Computed values

According to LDA, cubic perovskite SnCaO3 has a V/N of 12.5 A^3/atom. Experimentally, it has a volume of 12.28 Å³/atom (diffraction).
At the PBEsol level, rhombohedral Al3Cu (R-3m) shows a V/N of 14.8 A^3/atom.
At the r2SCAN level, rhombohedral GeSe shows a V/N of 23.7 A^3/atom. In experiments on GeSe (Pnma), the volume is 22.91 Å³/atom (diffraction).
At the SevenNet-l3i5+D3(BJ) (machine-learned potential) level, orthorhombic MoHfO5 (Pmn21) shows a V/N of 14.5 A^3/atom.
According to MACE-MPA-0 (machine-learned potential), trigonal In2AuPd2Ag (P3m1) has a V/N of 18.0 A^3/atom.
At the EAM (force field) level, monoclinic Al6Ni5Co (P2/m) (-2.4% (001) biaxial strain) shows a V/N of 11.1 A^3/atom.
At the MACE-MPA-0 (machine-learned potential) level, orthorhombic NiPdSi2 (Pmn21) (uniaxial [001] strain of +0.5%) shows a V/N of 13.5 A^3/atom.
At the PET-OMat-S (machine-learned potential) level, trigonal VMnAsSb (P3m1) shows a V/N of 18.1 A^3/atom.